Calculated properties

1. rutile VO2 (P42/mnm), +1% uniaxial strain along [100]: PET-OMat-S (machine-learned potential) energy relative to the unstrained cell 0.614 meV/atom, uniaxial stress, positive in tension 1.847 GPa
2. PbGe$_2$SiO$_8$ (P3m1): r2SCAN meta-GGA hole mass (harmonic mean over directions) 3.374 m_e
3. Cd2Ti2P3Cl3 (C2/m): PBE+D3(BJ) shortest distance from P to its first shell of neighbours 2.370 Å, longest distance from P to its first shell of neighbours 2.669 Å
4. CaZrFe4 (F-43m): rev-vdW-DF2 net magnetic moment 0.89 μB/atom
5. NbMo$_3$S$_4$Se$_4$ (Pm): r2SCAN meta-GGA (remark: doubtful) density of states within about 0.4 eV of the Fermi level 0.241 states/eV per atom
6. K$_4$SrSe$_2$F$_2$ (P4/mmm): PBE+D3(BJ) formation energy -1.72 eV/atom
7. Zr$_3$V$_3$C$_4$ (P3m1), with the lattice vectors of Zr$_3$Ti$_3$C$_4$: optB88-vdW spin polarisation near the Fermi level 25.18 %, largest spin moment on one atom 0.954 μB
8. Mn$_3$Fe$_2$Ni$_5$ (P4/mmm): WC (remark: doubtful: it includes the strain energy of another functional's geometry) formation energy 0.03 eV/atom
9. Mo3S4Se2, sheet: HSE06@PBE (remark: doubtful) electron affinity 3.29 eV
10. ordered Sn$_{0.25}$Ge$_{0.75}$Se (Pm), +3% equibiaxial strain in (001): PBE0 calculated smallest direct gap 2.052 eV
11. Ti2C (R-3m), -0.5% biaxial strain in the (10-10) plane: DFT (PBEsol) density of states within about 0.2 eV of the Fermi level 0.598 states/eV per atom, mean Fermi velocity 2.987 10⁵ m/s, energy relative to the unstrained cell 0.979 meV/atom, mean in-plane stress, positive in tension -1.517 GPa
12. ordered Sc$_{0.6}$In$_{0.4}$N (I4/mmm), +2.25% axial strain in the [001] direction: DFT (PBE) hole mass (harmonic mean over directions) 0.524 m_e, energy relative to the unstrained cell 3.831 meV/atom, uniaxial stress, positive in tension 4.469 GPa
13. zinc-blende carborundum: DFT (PBEsol) static dielectric constant 10.4; vs expt.: static permittivity = 10 (3C)
14. Li$_2$AgHF$_2$ (P$\bar{3}$m1), -0.75% equibiaxial strain in (0001): DFT (PBEsol) energy relative to the unstrained cell 0.429 meV/atom, mean in-plane stress, positive in tension -0.937 GPa
15. MgSnO3 (R32), +2.4% uniaxial strain along [11-20], other dimensions held: HSE06@PBE calculated band gap 3.74 eV; vs expt.: MgSnO3 (phase not stated): optical gap = 3.38 eV (film, direct allowed, spray-deposited from 1:1 Mg:Sn solution, annealed at 500 C, Tauc plot)
16. SiSn (P63mc): GFN1-xTB (tight binding) energy relative to the Cm structure 206.3 meV/atom
17. tungstic oxide (WO$_3$) (Pm$\bar{3}$m), -2.4% axial strain in the [111] direction: DFT (PBE) (remark: without LO-TO splitting) highest zone-center phonon frequency 572 cm-1
18. ordered PtGe$_{0.25}$Si$_{0.75}$ (Pm), +1% equibiaxial strain in (010): PBE+rVV10L density of states within about 0.2 eV of the Fermi level 0.239 states/eV per atom
19. B$_2$NP (Cm), uniaxial ε_[001] = +2.4%, ε$_⊥$ = 0: PBE+D3(BJ) energy relative to the unstrained cell 9.445 meV/atom, uniaxial stress, positive in tension 13.09 GPa
20. Ba$_3$Si$_6$N$_2$O$_{12}$ (P$\bar{3}$): HSE06@PBE calculated smallest direct gap 6.582 eV
21. PbHgI$_4$ (R$\bar{3}$m): HSE06 hybrid DFT calculated smallest direct gap 2.339 eV
22. TiSSe, nanosheet: HSE06 hybrid DFT (remark: doubtful: this k-mesh is coarse for a metal) work function 5.19 eV
23. RuAgO3 (Fd-3m), +1.5% uniaxial strain along [111]: DFT-LDA volume 12.2 Å³/atom
24. SnGe2Si3N8 (Pm), +3.6% biaxial strain in the (001) plane, other dimensions held: DFT (PBE) mean electron effective mass 0.31 m_e
25. 2H-tungsten(IV) selenide: SevenNet-l3i5+D3(BJ) (machine-learned potential) volume 20.0 Å³/atom; vs expt.: volume = 20.26 Å³/atom (diffraction)
26. As2Sb2S3Te3 (C2/m): PBE+D3(BJ) formation energy -0.14 eV/atom
27. PbFe$_2$SnO$_6$ (P4/mmm): DFT (PBEsol) net magnetic moment 0.64 μB/atom
28. rhombohedral NbAlCd2S6 (R3): DFT (PBE) formation energy -0.73 eV/atom
29. K$_2$FeP$_2$O$_7$ (P$\bar{4}$2$_1$m): PBE+U net magnetic moment 0.00 μB/atom
30. ScCrInC (P$\bar{6}$m2): DFT (PBE) density of states within about 0.2 eV of the Fermi level 0.770 states/eV per atom, spin polarisation near the Fermi level 37.20 %, largest spin moment on one atom 1.500 μB
31. ZnCdCl4, sheet: r2SCAN meta-GGA electron affinity 3.26 eV
32. Cd$_3$Hg$_3$SSe$_5$ (P3m1): DFT (PBE) volume 29.6 Å³/atom